{"formula": "In2Se", "sg": "P-3m1", "xc": "hybrid DFT (HSE06)", "minimum optical phonon frequency ω_min at the Γ point (imaginary modes negative) [cm^-1]": 77.10}
{"formula": "BiGaK2O4", "sg": "P2/m", "xc": "hybrid DFT (HSE06)", "average distance from the Bi site to its 6 nearest neighbors [Å]": 2.360}
{"formula": "RbLi2PSe3S", "sg": "Cm", "xc": "r²SCAN+D4", "cell volume per atom [Å³ per atom]": 25}
{"formula": "NiPd7", "sg": "Fm-3m", "xc": "r²SCAN+rVV10", "cell volume per atom [Å³ per atom]": 14}
{"formula": "Sb2O2S", "sg": "P21/m", "xc": "MACE-MPA-0+D3(BJ) (machine-learned potential)", "B_0 [GPa]": 33}
{"formula": "ZnTe", "sg": "F-43m", "case": "+1.2% uniaxial strain along [110]", "xc": "hybrid DFT (HSE06)", "theoretical direct band gap [eV]": 2.174, "experiment": "unstrained ZnTe (F-43m): band gap = 2.26 eV"}
{"formula": "ZnMgGe2As4", "sg": "I-4", "xc": "DFT (LDA)", "enthalpy of formation [eV per atom]": -0.2}
{"formula": "Sn2PbCaTe4", "sg": "P2/m", "xc": "PET-OMAD-S (machine-learned potential)", "enthalpy of formation [eV per atom]": -0.6}
{"formula": "Cu2MgSiSeSTe2", "sg": "Cm", "xc": "MACE-MPA-0 (machine-learned potential)", "aggregate shear-wave velocity V_S [km s⁻¹]": 2.017, "Θ_D (elastic) [K]": 232.2}
{"formula": "PtSrTeO6", "sg": "P312", "case": "-4.5% equibiaxial strain in (0001), other strain components zero", "xc": "hybrid DFT (HSE06)", "theoretical direct band gap [eV]": 4.729}
{"formula": "Co2FeAl", "sg": "Fm-3m", "case": "-3% biaxial strain in the (001) plane", "xc": "EAM (force field)", "remark": "without LO-TO splitting", "highest phonon wavenumber at q = 0 (without LO–TO splitting) [cm^-1]": 339}
{"formula": "WSSe", "sg": "R3m", "case": "+1% biaxial strain parallel to (0001)", "xc": "HSE06+D3(BJ)", "theoretical E_g [eV]": 1.2, "experiment": "WSSe (R3m): optical gap = 1.84 eV (film, 1 layer, photoluminescence band centre)"}